Simulation summary

Calculations on orthorhombic Hf3WN6 (space group Pna21) with r2SCAN meta-GGA yield a ρ_calc of 10.23 g/cm³, an energy above the lowest-energy combination of other phases of 98 meV atom⁻¹ and a cohesive energy E_c of 6.96 eV per atom.
Calculations on monoclinic Mg2NiTi5N8 (space group C2/m) with PBEsol+DMFT at 600 K with a fixed double counting yield a magnetic-ion contribution to the states at the poorer edge of the DMFT gap (0 if there is no gap or a wide band sets it) of 0.00 %.
With r2SCAN+rVV10, we obtain for monoclinic ErYO2(SeO4) (space group P21/c) a ρ_calc of 6.02 g/cm³ and an energy above the lowest-energy combination of other phases of 36 meV atom⁻¹.
Calculations on Fe2Ru2CuGa7 (space group C2) with r2SCAN meta-GGA yield a largest atom-resolved magnetic moment of 2.22 μ_B, a magnetic polarization J of 0.00 T, a magnitude of the spin polarization at the Fermi level of 0.00 % and a magnetic energy difference ΔE = E_other − E_FM (lowest-energy other order) of -62 meV per magnetic atom.
With DFT (PBEsol), we obtain for hexagonal TaN (space group P-6m2) a total magnetic moment per atom of 0.00 Bohr magnetons per atom.
Calculations on a monoclinic SrCaAg2Bi2(10-1) slab (space group P21/m) with r2SCAN+rVV10 yield a surface energy γ of 0.79 J m-2.
Calculations on orthorhombic Li3Nb3Mo4B20 (space group Imm2) with r2SCAN, at 300 K with vibrations yield a r2SCAN volume at 300 K including vibrational effects of 8.74 Å³/atom.
Calculations on a cubic NbFe2(211) slab (space group Fd-3m) with r2SCAN+rVV10 yield a surface energy γ of 3.06 J m-2.
Calculations on MgCu (space group Pm-3m) with r2SCAN meta-GGA yield a total magnetic moment per atom of 0.00 Bohr magnetons per atom.
With r2SCAN+rVV10, we obtain for tetragonal SrSeS2 (space group P-421m) a total magnetic moment per atom of 0.00 Bohr magnetons per atom.
With r2SCAN meta-GGA, we obtain for trigonal ordered CdSe0.8S0.2 (space group P3m1) a r2SCAN high-frequency relative permittivity of 6.19.
With r2SCAN+rVV10, we obtain for CaCdO2 (space group R-3m) a ρ_calc of 5.81 g/cm³, an energy above the lowest-energy combination of other phases of 0 meV atom⁻¹ and a cohesive energy E_c of 4.62 eV per atom.
With r2SCAN meta-GGA, we obtain for orthorhombic Zr2Ge (space group Fddd) a total magnetic moment per atom of 0.00 Bohr magnetons per atom.
Calculations on an orthorhombic RbK2LiGe2Si2(120) slab (space group Pmmn) with r2SCAN meta-GGA yield a surface energy γ of 0.34 J m-2.
With HSE06 hybrid DFT, we obtain for monoclinic Bi2Se3 (space group C2/m) a calculated smallest valence-to-conduction band separation at the same k-point of 0.88 eV. In the lab, Bi2Se3 (rhombohedral alpha, R-3m) shows a band gap of 0.35 eV.
With r2SCAN meta-GGA, we obtain for phi-Mn3Al10 a volume per atom of 14.8 Å³/atom.
Calculations on rhombohedral TaVC2 (space group R-3m) with r2SCAN meta-GGA yield a total magnetic moment per atom of 0.00 Bohr magnetons per atom.
Calculations on orthorhombic perovskite SrTcO3 (space group Pnma) with DFT (PBEsol) yield a total magnetic moment per atom of 0.00 Bohr magnetons per atom.
Calculations on monoclinic SrZr2O5 (space group C2/m) with r2SCAN meta-GGA yield a calculated band gap E_g of 3.51 eV.
With r2SCAN+U, we obtain for orthorhombic Fe5O8 (space group Pmna) a ρ_calc of 4.70 g/cm³ and an energy above the lowest-energy combination of other phases of 80 meV atom⁻¹.
With r2SCAN meta-GGA, we obtain for orthorhombic Ca2RuSbO7 (space group Imma) a largest atom-resolved magnetic moment of 1.58 μ_B, a magnetic polarization J of 0.00 T and a magnetic energy difference ΔE = E_other − E_FM (lowest-energy other order) of -30 meV per magnetic atom.
Calculations on tetragonal Cu3Fe8AlO16 (space group P-4m2) with r2SCAN+U yield a calculated band gap E_g of 0.20 eV.
With r2SCAN meta-GGA, we obtain for monoclinic CaBi2TeSe3 (space group C2/m) a ρ_calc of 6.17 g/cm³, an energy above the lowest-energy combination of other phases of 42 meV atom⁻¹ and a cohesive energy E_c of 3.25 eV per atom.
Calculations on BaLaSbO5 (space group Pna21) with r2SCAN meta-GGA yield a volume per atom of 15.2 Å³/atom.
With HSE06 hybrid DFT, we obtain for cubic Ra2SiO4 (space group P213) a calculated band gap E_g of 4.80 eV.
Calculations on monoclinic Cu2AgIn3 (space group Cm) with r2SCAN meta-GGA yield a total magnetic moment per atom of 0.00 Bohr magnetons per atom.
With r2SCAN+U+rVV10, we obtain for (H3O)Mn(HSO4)(O2)(SO4)·4H2O (space group P-1) a ρ_calc of 2.20 g/cm³.
With r2SCAN+rVV10, we obtain for zinc-blende BP (space group F-43m) a volume per atom of 11.6 Å³/atom. In the lab, it shows a volume of 11.77 Å³/atom (diffraction).
With r2SCAN+rVV10, we obtain for triclinic Pd2Sn2S15 (space group P1) a total magnetic moment per atom of 0.00 Bohr magnetons per atom.
With r2SCAN+U, we obtain for monoclinic Cu2FeAlO5 (space group P2/c) a volume per atom of 9.8 Å³/atom.
With r2SCAN meta-GGA, we obtain for trigonal KCaCl3F18 (space group P3) a ρ_calc of 2.45 g/cm³, an energy above the lowest-energy combination of other phases of 63 meV atom⁻¹ and a cohesive energy E_c of 2.26 eV per atom.
With r2SCAN meta-GGA, we obtain for tetragonal CoZn (space group P4/mmm) a total magnetic moment per atom of 0.00 Bohr magnetons per atom.